TeSe3 in P4/mmm, +1.6% [001] uniaxial strain by r2SCAN -> density of states within about 0.2 eV of the Fermi level 0.523 states/eV per atom, uniaxial stress, positive in tension 1.135 GPa
SnSi3O8 in C2/m, -0.5% isotropic strain within the (100) plane by WC -> computed smallest direct gap 2.983 eV
rhombohedral elemental antimony in R-3m, under uniaxial strain of -2.25% in the [1-100] direction, other dimensions fixed by r2SCAN (remark: doubtful) -> density of states within about 0.2 eV of the Fermi level 0.082 states/eV per atom
CuAu-type copper indium selenide, +1% [001] uniaxial strain by PBE (remark: without LO-TO splitting) -> top optical phonon 196 cm⁻¹ [measured: unstrained CuInSe2 (I-42d): highest zone-centre phonon 212 cm⁻¹ (unpolarised far-infrared reflectivity)]
W2Pt in Fm-3m by PBEsol (remark: without LO-TO splitting) -> top optical phonon 136 cm⁻¹
Ti3W4 in Fmmm, +1.6% [001] uniaxial strain by EAM (force field) -> energy relative to the unstrained cell 3.364 meV/atom, uniaxial stress, positive in tension 4.011 GPa
GeBiSbTe4, sheet, +0.75% uniaxial strain along a shortest lattice vector by PBE -> electron affinity 4.26 eV
Ge2SiC in P3m1, at 4 gigapascals by LDA -> volume 16.6 Å³ per atom
ScGeSbTe4 in I-4m2 by PET-OMAD-S (machine-learned potential) (remark: without LO-TO splitting) -> top optical phonon 188 cm⁻¹
Al3PAs2 in Imm2 by PBE -> volume 22.6 Å³ per atom
Mg3Pb2SiCl18, sheet by HSE06@PBE -> ionization potential 8.93 eV
FePb2TaO6 in Fm-3m, -3% [001] uniaxial strain by PBE (remark: not the ground state) -> largest spin moment on one atom 3.990 μB, energy relative to the unstrained cell 6.617 meV/atom, uniaxial stress, positive in tension -5.406 GPa [measured: unstrained FePb2TaO6 (alloy, R3m): ordered moment 3.08 μB (for Fe, 10 K, neutron powder diffraction)]
AlBNAs in P3m1 by SevenNet-0 (machine-learned potential) -> bulk modulus 141 GPa
IrNiSi2 in Pmc21 by PBE -> volume 13.4 Å³ per atom
CoFe in Imma, +0.8% isotropic strain within the (001) plane by PBEsol -> net moment 2.17 μB per atom [measured: unstrained CoFe (CuZn type, Pm-3m): saturation moment per atom 2.35 μB (0 K, ordered state)]
MnFe in P4/mmm, -4.5% isotropic strain within the (100) plane by PBEsol (remark: doubtful) -> lattice constant c 3.275 Å, density 9.693 g/cm³, mean distance to the nearest neighbour 2.316 Å, shortest distance from Mn to its first shell of neighbours 2.316 Å, longest distance from Mn to its first shell of neighbours 2.503 Å, strain normal to the (100) plane 3.223 %